Computed values

1. tetragonal Ba2BrInO3 [P4/nmm, No. 129], biaxial ε_∥ = +1%, (001) plane: PBEsol+D3(BJ) ΔE vs. the undeformed cell 1.991 meV per atom, mean in-plane stress (negative in compression) 1.607 GPa
2. cubic HfScTa4 [F-43m, No. 216]: HSE06 volume 20.3 Å³/atom
3. cubic Ba2GaO6V [Fm-3m, No. 225]: HSE06 (remark: doubtful) hole eff. mass (directional harmonic avg.) 1.494 m₀
4. rhombohedral AlInPSb [R3m, No. 160], uniaxial strain ε = -1.2% along [1-100]: HSE06 computed lowest direct bandgap 0.196 eV, ΔE vs. the undeformed cell 1.179 meV per atom, σ_uniaxial (tensile > 0) -1.117 GPa
5. tetragonal Br2CdCl2K2 [I4/mmm, No. 139], in the unit cell of Rb2CdCl2Br2: WC (remark: without LO-TO splitting) maximum zone-center phonon frequency (no LO-TO splitting) 241 cm⁻¹
6. trigonal Cd2Mg2SeTe3 [P3m1, No. 156]: r2SCAN volume 32.7 Å³/atom
7. cubic Cd2Si [Fm-3m, No. 225]: HSE06 frequency of the lowest Γ-point optical mode (negative values denote imaginary frequencies) 104.5 cm⁻¹
8. trigonal Al3AsNP [P3m1, No. 156], biaxial ε_∥ = +1%, (11-20) plane: HSE06 computed band-gap energy 0.00 eV
9. orthorhombic IrSiY2 [Amm2, No. 38], uniaxial strain ε = -2% along [001]: r2SCAN N(E) within ~0.2 eV of E_F 0.642 states/eV per atom, mean magnitude of the group velocity on the Fermi surface 3.486 10⁵ m/s, ΔE vs. the undeformed cell 1.997 meV per atom, σ_uniaxial (tensile > 0) -1.260 GPa
10. tetragonal Ag4Br2ClI [I-4, No. 82]: HSE06 formation enthalpy -0.55 eV atom⁻¹
11. CsCl-type AlCo, sheared by +3.6% between the [110] and [001] axes: GW (G₀W₀@PBEsol) computed band-gap energy 0.00 eV; vs observed: unstrained AlCo (Pm-3m): band gap 0 eV (metallic, no gap)
12. monoclinic GeNbSi3Ti [C2, No. 5]: PBEsol+DMFT largest screened d-shell local moment in the paramagnetic phase 0.037 Bohr magnetons, maximum equal-time d-shell moment 1.715 Bohr magnetons, quasiparticle mass renormalization 1.078
13. rhombohedral Ta4V [R-3m, No. 166]: PET-OMAD-S (machine-learned potential) K_0 174 GPa
14. Ba2ZrTiO6 [Fm-3m], -0.75% uniaxial strain along [111]: r2SCAN0+SOC computed band-gap energy 4.91 eV; vs observed: unstrained Ba2ZrTiO6 (alloy, Pm-3m): band gap 3.3 eV (diffuse reflectance)
15. LiCdPTe4 [I-4], -2.4% uniaxial strain along [110]: PBEsol frequency of the lowest Γ-point optical mode (negative values denote imaginary frequencies) 23.18 cm⁻¹
16. orthorhombic ordered Sn0.125Ge0.125Si0.75 [Pmm2, No. 25], 3 GPa: HSE06 (remark: without LO-TO splitting) maximum zone-center phonon frequency (no LO-TO splitting) 512 cm⁻¹